| Compound | Space group | System | Method | Remark | Result | experimental value |
|---|---|---|---|---|---|---|
| tetragonal PbSiO4 | I-4 | - | HSE12 | - | calculated direct gap Eg,dir 4.591 eV | - |
| HfZr2GeO8 | P-42m | - | RS-DDH | - | calculated direct gap Eg,dir 6.023 eV | - |
| Ga5AsSb4 | Cm | - | HSE06 | - | calculated direct gap Eg,dir 0.673 eV; mh* (harmonic average over directions) 0.091 m0 | GaAs0.2Sb0.8 (alloy, F-43m): band gap = 0.68 eV (polycrystal, 300 K, optical) |
| InAlMo2O8 | P-3m1 | - | DSH | - | calculated direct gap Eg,dir 5.293 eV | - |
| BaHfSb2O8 | C2/m | - | evGW@r2SCAN | - | calculated direct gap Eg,dir 5.770 eV | - |
| monoclinic potassium rubidium bismuth sulfide KRbBi2S4 | C2 | - | TASK | - | calculated direct gap Eg,dir 3.044 eV | - |
| Rb2PBr5 | I4mm | - | PBEsol+D3(BJ) | - | calculated direct gap Eg,dir 2.429 eV | - |
| tetragonal silver copper scandium selenide AgCuSc2Se4 | I-42m | - | HSE06 | - | calculated direct gap Eg,dir 2.396 eV; mh* (harmonic average over directions) 1.216 m0 | - |
| monoclinic Mg2HgSeTe2 | Cm | - | HSE06 | - | calculated direct gap Eg,dir 1.889 eV | - |
| monoclinic K2Cd2OSe2 | C2/m | +3% (010) biaxial strain | evGW@r2SCAN | - | calculated direct gap Eg,dir 2.719 eV | - |
| Ga3N2P | P31m | - | r2SCANh | - | calculated direct gap Eg,dir 1.101 eV | - |
| tetragonal ordered Ga0.25Al0.75N | I-42m | - | HSE06@PBE | - | calculated direct gap Eg,dir 4.670 eV | Ga0.25Al0.75N (alloy, P63mc): band gap = 5.2 eV (film, doped, 295 K, photoluminescence) |
| tetragonal Zn2SnSiN4 | I-4 | - | HSE06 | - | calculated direct gap Eg,dir 2.869 eV | - |
| monoclinic Be2Cd2ZnHgS6 | Cm | +0.75% [100]/[010] shear strain | GW (G₀W₀@r2SCAN) | - | calculated direct gap Eg,dir 2.507 eV | - |
| Mg2STe | R3m | +4.5% shear strain between [1-100] and [0001] | HISS+SOC | - | calculated direct gap Eg,dir 2.368 eV | - |
| Cd2GeSiN4 | I-4 | - | B3PW91 | - | calculated direct gap Eg,dir 3.241 eV | - |
| tetragonal La2GeMoO8 | I-4 | - | mTASK | - | calculated direct gap Eg,dir 3.635 eV | - |
| trigonal magnesium orthosilicate | P-3m1 | biaxially strained by +1.5% in the (0001) plane, cell otherwise fixed | GW (G₀W₀@r2SCAN) | - | calculated direct gap Eg,dir 7.636 eV | unstrained Mg2SiO4 (forsterite, Pnma): band gap = 8.7 eV (300 K, normal-incidence specular reflectance) |
| BeZn3S2Se2 | Pm | - | HSE06 | - | calculated direct gap Eg,dir 2.905 eV | - |
| monoclinic magnesium silver gallium selenide MgAgGaSe3 | Cm | - | evGW0@r2SCAN | - | calculated direct gap Eg,dir 1.656 eV | - |
| orthorhombic barium bismuth tantalum oxide Ba4BiTaO8 | Cmmm | - | rev-vdW-DF2 | - | calculated direct gap Eg,dir 2.292 eV | - |
| Se2O | C2 | - | r2SCAN+D4 | doubtful: it relaxed to a cell whose proportions differ from the given one's by over 8% | calculated direct gap Eg,dir 1.959 eV | - |
| monoclinic Na2H2ClF3 | Pm | +4.5% (001) biaxial strain | HSE06 | - | calculated direct gap Eg,dir 6.269 eV; strain energy Es 6.386 meV/atom; mean biaxial stress (tension positive) 1.401 GPa | - |
| cubic lithium nitride | Pm-3m | uniaxial strain ∥ [001]: +1% | DD-r2SCANH | - | calculated direct gap Eg,dir 3.115 eV | - |
| monoclinic barium strontium cadmium telluride BaSr2CdTe4 | P2/m | - | PBEsol | - | calculated direct gap Eg,dir 0.618 eV | - |
| orthorhombic ordered Sn0.75Si0.25O2 | Cmmm | - | HSE06 | - | calculated direct gap Eg,dir 3.228 eV | - |
| cubic magnesium hafnium oxide Mg2HfO4 | Fd-3m | P = 12 GPa | DD-PBE0 | - | calculated direct gap Eg,dir 7.750 eV | - |
| orthorhombic TiSi3O8 | Cmmm | - | HSE06 | - | calculated direct gap Eg,dir 3.589 eV | - |
| monoclinic barium lanthanum tantalum oxide Ba2LaTaO6 | C2/m | P = 5 GPa | HSE06 | - | calculated direct gap Eg,dir 5.343 eV | - |
| CO2 | P43212 | - | HSE06@PBE | - | calculated direct gap Eg,dir 9.193 eV | - |
| Ba2ZnH6 | P-3m1 | +2.4% biaxial strain in the (0001) plane | r2SCAN+D4 | - | calculated direct gap Eg,dir 1.952 eV | - |
| InBiTe2 | R3m | - | RS-DDH | - | calculated direct gap Eg,dir 0.640 eV | - |